At the r²SCAN level, zinc iron technetium oxide (ZnFe2TcO6) in R3 shows a magnetic moment of 0.20 μB per atom.

According to r²SCAN, erbium nickel arsenide (ErNi4As2) in P42/mnm (remark: 4f moments left out) has a magnetic moment of 0.00 μB per atom.

At the r²SCAN level, C1b MnPtSb shows a magnetic moment of 1.39 μB per atom. Experimentally, MnPtSb (F-43m) has a saturation moment per atom of 1.38 μB.

According to r²SCAN, Zr3O in Cmmm has a magnetic moment of 0.00 μB per atom.

According to r²SCAN, calcium lanthanum vanadium oxide (CaLaV2O6) in Imm2 has a magnetic moment of 0.00 μB per atom.

According to r²SCAN, ordered Na0.5Li0.5Cl in I-42d has a magnetic moment of 0.00 μB per atom.

At the r²SCAN level, D03-type vanadium-gallium shows a magnetic moment of 0.00 μB per atom.

According to r²SCAN, NdHg6As in P4/nmm (remark: 4f moments left out) has a magnetic moment of 0.00 μB per atom.